First-principles data

CsNiI$_3$ (cesium nickel iodide) (space group P6$_3$/mmc) by r2SCAN+rVV10 (remark: not the ground state) => volume 36.9 Å³ per atom [lab value: volume = 36.41 Å³/atom (100 K, diffraction)]